Computed values

Q: What does SCAN give for TiAgSc2N4 (space group P-6m2) (-0.5% biaxial strain parallel to (0001))?
A: The density of states within about 0.2 eV of the Fermi energy is 0.151 states/eV per atom.

Measurements on AlCo2Ti (Fm-3m) find an ordered moment of 0.35 μB (for Co).
Q: What does r2SCAN meta-GGA give for AlCo2Ti (space group P4/mmm)?
A: The density of states within about 0.2 eV of the Fermi energy is 0.337 states/eV per atom, the ⟨v_F⟩ is 4.824 10⁵ m/s, the spin polarization ratio near the Fermi energy is 75.53 % and the largest on-site spin moment is 0.936 μB.